Task: estimate the RS-DDH result for Li5HF4 (R-3m) (+3% (0001) biaxial strain).
Answer: calculated smallest direct gap 9.213 eV

Q: What does DFT-PBEsol give for orthorhombic LaYO3 (Pnma) (-1.2% biaxial strain in the (001) plane)?
A: The energy relative to the unstrained cell is 3.158 meV/atom and the mean in-plane stress, positive in tension is -2.866 GPa.

Experimentally, K2PtCl4 (P4/mmm) has a volume of 29.23 Å³/atom (diffraction).
Task: estimate the DFT-PBEsol result for K2PtCl4 (potassium tetrachloroplatinate) (P4/mmm).
Answer: volume 28.4 Å³ per atom

Task: estimate the DFT-r2SCAN result for HfTiGe4 (Amm2) (-2.4% biaxial strain in the (001) plane).
Answer: density of states within about 0.2 eV of the Fermi level 0.307 states/eV per atom, energy relative to the unstrained cell 16.94 meV/atom and mean in-plane stress, positive in tension -6.972 GPa

Task: estimate the DFT-PBEsol result for InGaAl2N4 (C2/m) (at 4 GPa).
Answer: calculated band gap 2.14 eV

Q: What does TASK give for KRbLi2ZrTe4 (P2) (remark: doubtful)?
A: The mean electron effective mass is 1.57 electron masses.

Q: What does DFT-HSE06 give for AgCuIn4 (P4/mmm)?
A: The calculated band gap is 0.00 eV.

Task: estimate the DFT-r2SCAN result for Ga2Al2BP5 (R3m) (remark: doubtful).
Answer: mean electronic relative permittivity 8.694 and long-wavelength refractive index (mean over directions) 2.949

Q: What does WC give for ZrScRu2Co4C2 (I4/mmm)?
A: The density of states within about 0.4 eV of the Fermi level is 0.559 states/eV per atom, the spin polarisation near the Fermi level is -15.42 % and the largest spin moment on one atom is 0.266 μB.

Q: What does DFT-r2SCAN give for ZrNiB4 (Cmmm)?
A: The electron-phonon coupling constant λ is 0.395 and the electrons' mean free path at 300 K is 6.789 nm.

Q: What does r2SCAN+rVV10 give for CdSn2I6 (C2/m)?
A: The mean electron effective mass is 0.39 electron masses.

Task: estimate the GFN1-xTB (tight binding) result for 1T-TiS2 (P-3m1) (+3.38% shear strain between [11-20] and [1-100]) (remark: without LO-TO splitting).
Answer: highest zone-center phonon frequency 312 cm⁻¹

Task: estimate the DFT-HSE06 result for VRh2Ni (P4/mmm).
Answer: formation energy -0.35 eV per atom

Q: What does DFT-r2SCAN give for ordered TiTa0.5Nb1.5 (Cmmm)?
A: The density is 8.696 g/cm³, the mean distance to the nearest neighbour is 2.819 Å, the lattice constant a is 4.612 Å, the lattice constant b is 13.97 Å, the lattice constant c is 3.293 Å and the mean distance from the Nb site to its 8 nearest neighbours is 2.844 Å.

Task: estimate the DFT-HSE06 result for Li2ZnPbO4 (I-42m) (in the Li2CdPbO4 lattice).
Answer: calculated band gap 1.86 eV

Q: What does DFT-PBEsol give for Pb3CdSn2Te6 (Amm2)?
A: The density of states within about 0.4 eV of the Fermi level is 0.153 states/eV per atom.